First-principles data

Crystal, Symmetry, System, Theory, Remark, Result, observed
hexagonal NbP, P6_3/mmc, -, PBEsol, -, bulk modulus 147 GPa, NbP (I41md): bulk modulus 207 GPa (synchrotron XRD in a diamond anvil cell)
orthorhombic ordered Hf0.5Ti0.5VS4, Cmm2, -, PBE, -, density 4.124 g/cm³; mean distance to the nearest neighbour 2.344 Å; lattice constant a 8.275 Å; lattice constant b 8.289 Å; lattice constant c 6.865 Å; mean distance from the S site to its 3 nearest neighbours 2.419 Å, -
trigonal ordered SnS1.6Se0.4, P-3m1, -, PET-OMat-S+D3(BJ) (machine-learned potential), -, formation energy -0.50 eV/atom, -
CrPdOSe, Pm, "+1.6% uniaxial strain along [001], other dimensions held", LDA, -, net magnetic moment 0.00 μB/atom, -
L10 CuNi, P4/mmm, -, LDA, -, mean Fermi velocity 2.981 10⁵ m/s, -
rhombohedral ZrTaSi2, R-3m, +1% biaxial strain in the (0001) plane, MACE-MPA-0 (machine-learned potential), -, lowest optical phonon at the zone centre (negative if imaginary) 133.6 cm⁻¹, -
monoclinic SnGe2N4, P2_1/m, -1% biaxial strain in the (100) plane, r2SCAN, -, lattice constant a 8.310 Å; lattice constant b 3.159 Å; lattice constant c 8.261 Å; density 5.581 g/cm³; mean distance to the nearest neighbour 1.859 Å; shortest distance from N to its first shell of neighbours 1.828 Å, -
orthorhombic K4Sb2O5, Amm2, "-3.6% uniaxial strain along [001], other dimensions held", PET-OMat-S (machine-learned potential), -, "energy relative to the unstrained cell 3.480 meV/atom; uniaxial stress, positive in tension -1.623 GPa", -
rhombohedral Bi2Se3, R-3m, -, PBE+D3(BJ), -, density 7.705 g/cm³; mean distance to the nearest neighbour 2.904 Å; lattice constant a 4.144 Å; lattice constant c 28.47 Å; mean distance from the Bi site to its 6 nearest neighbours 2.966 Å, "density 7.67 g/cm³, a = 4.138, c = 28.64 Å (tetradymite type, hexagonal axes)"
monoclinic Au3KS2, C2/m, -, PBE, -, hole mass (harmonic mean over directions) 1.997 m_e, -
orthorhombic ordered Sn0.25Si0.75O2, Cmmm, -, PBEsol, -, mean electron effective mass 0.35 m_e, -
Li2TiWO6, R3, at 6 GPa, PBEsol, -, volume 9.8 Å³/atom, -
ε-FeSi, P2_13, -, LDA, -, volume 10.5 Å³/atom, -
rhombohedral InSbNAs, R3m, -, WC, -, calculated smallest direct gap 0.254 eV, -
trigonal ordered Ga0.75Al0.25N, P3m1, -, revPBE, -, volume 12.0 Å³/atom, -
trigonal VMoS2Se2, P3m1, -, PBE+D3(BJ), "doubtful: the average over energy may be far from the value at the Fermi level itself, and can even change the other way", density of states within about 0.2 eV of the Fermi level 0.287 states/eV per atom; spin polarisation near the Fermi level -38.41 %, -